Calculated properties

SiH3Cl (space group Cmc21) by LDA (remark: doubtful) -> hole mass (harmonic mean over directions) 1.719 m_e
Ru2NiGeSi2 (space group P4/mmm) by r2SCAN -> bulk modulus 238 GPa
Mg4SnS3Te2 (space group R3m) by rev-vdW-DF2 -> volume 22.3 Å³ per atom
BaVI4 (space group P2/m) by r2SCAN+D3(BJ)+SOC -> net magnetic moment 0.50 μB per atom
La4AsTe3 (space group R-3m) by OFR2 (remark: doubtful: it includes the strain energy of another functional's geometry) -> formation energy -1.77 eV per atom
AuGa (space group P21/m) by BLYP -> density of states within about 0.2 eV of the Fermi level 0.269 states/eV per atom
Pb4Sn3Te7 (space group R3m), -3.6% equibiaxial strain in (0001) by r2SCAN -> lattice constant a 4.402 Å, lattice constant c 81.50 Å, density 7.571 g/cm³, mean distance to the nearest neighbour 3.183 Å, shortest distance from Pb to its first shell of neighbours 3.219 Å, longest distance from Pb to its first shell of neighbours 3.240 Å
C16H12N8O2 (space group P-1) by LDA -> calculated band gap 1.97 eV
Ta2CrPd9 (space group P4/mmm) by SevenNet-l3i5 (machine-learned potential) -> volume 15.5 Å³ per atom
Pb3SSe2 (space group P-3m1) by LDA -> bulk modulus 60 GPa
KBa2O6I (space group R-3) by HSE06 -> onset of strong absorption (10 per μm) 6.515 eV, reflectance at 589 nm 7.986 %, refractive index at 589 nm 1.788, extinction coefficient at 589 nm 0.000, refractive index at 193 nm 2.163, extinction coefficient at 193 nm 0.127
HfCr4Zn3 (space group P4/mmm), lattice fixed to that of HfCr4Al3 by PBEsol -> elastic constant C13 85.47 GPa, elastic constant C33 155.3 GPa, elastic constant C44 90.02 GPa, largest spin moment on one atom 3.104 μB, Poisson's ratio (Hill average) 0.258, longitudinal speed of sound in a polycrystal 4.949 km/s
ordered ZnSe0.2Te0.8 (space group I-4m2) by HSE06 -> density 5.476 g/cm³, mean distance to the nearest neighbour 2.612 Å, lattice constant a 4.288 Å, lattice constant c 30.22 Å, mean distance from the Zn site to its 4 nearest neighbours 2.624 Å
In2NSb (space group P3m1) by r2SCAN -> density of states within about 0.2 eV of the Fermi level 0.337 states/eV per atom
Mn2S3 (space group R-3c), -1% biaxial strain in the (0001) plane by HSE06 -> calculated band gap 0.00 eV
BaAsO3 (space group Fm-3m) by SevenNet-l3i5 (machine-learned potential) -> formation energy -1.85 eV per atom
CdSr2MnO5 (space group Immm) by vdW-DF2 (remark: not the ground state) -> net magnetic moment 0.33 μB per atom
CrCo (space group Pm-3m) by MACE-MPA-0 (machine-learned potential) -> volume 11.7 Å³ per atom
InPbSb (space group P63mc) by TM -> volume 30.1 Å³ per atom
delta-WC by MACE-MPA-0 (machine-learned potential) -> energy relative to the P4/nmm structure -363.6 meV/atom
FePd2PtNi4 (space group Pmmm) by EAM (force field) -> lowest optical phonon at the zone centre (negative if imaginary) 97.99 cm⁻¹
tetragonal Rh2CoSb by PBEsol -> orbital moment of the most magnetic element 0.135 μB
LiAgF2 (space group Pmma) by r2SCAN -> formation energy -1.96 eV per atom
C8H10N2O6 (space group P1), under uniaxial strain of -2.4% in the [100] direction by rVV10 (remark: doubtful: the cell isn't fully relaxed) -> volume 9.0 Å³ per atom [experiment: unstrained C8H10N2O6 (P1): volume 9.63 Å³/atom (293 K, diffraction)]
IrRh2Pt12 (space group I4/m), at p = 20 GPa by TPSS -> volume 14.2 Å³ per atom
FePd2Ni (space group P2/m) by PBEsol -> net magnetic moment 1.09 μB per atom
CoNi4Ag3 (space group Cmmm) by PBEsol -> volume 12.7 Å³ per atom
Au12Bi3Sb (space group Fmm2), lattice fixed to that of Au12Sn3Sb by PBEsol (remark: doubtful: it relaxed to a cell whose proportions differ from the given one's by over 8%) -> density of states within about 0.4 eV of the Fermi level 0.313 states/eV per atom
ZrScCu (space group P4/nmm) by SevenNet-l3i5 (machine-learned potential) -> shear modulus (Hill average) 30.06 GPa, Young's modulus (Hill average) 80.05 GPa, elastic constant C11 123.8 GPa, elastic constant C12 50.27 GPa, elastic constant C13 65.84 GPa, elastic constant C33 101.2 GPa
RbTl2TaSe4 (space group I-42m) by optB88-vdW -> mean electron effective mass 1.07 electron masses
SrPtCuGa2 (space group P4/nmm), +0.5% equibiaxial strain in (001) by r2SCAN+D3(BJ)-ATM -> volume 19.2 Å³ per atom
Hg4ZnSeTe4 (space group I-4m2), -1% biaxial strain in the (001) plane by r2SCAN -> energy relative to the unstrained cell 0.943 meV/atom, mean in-plane stress, positive in tension -0.445 GPa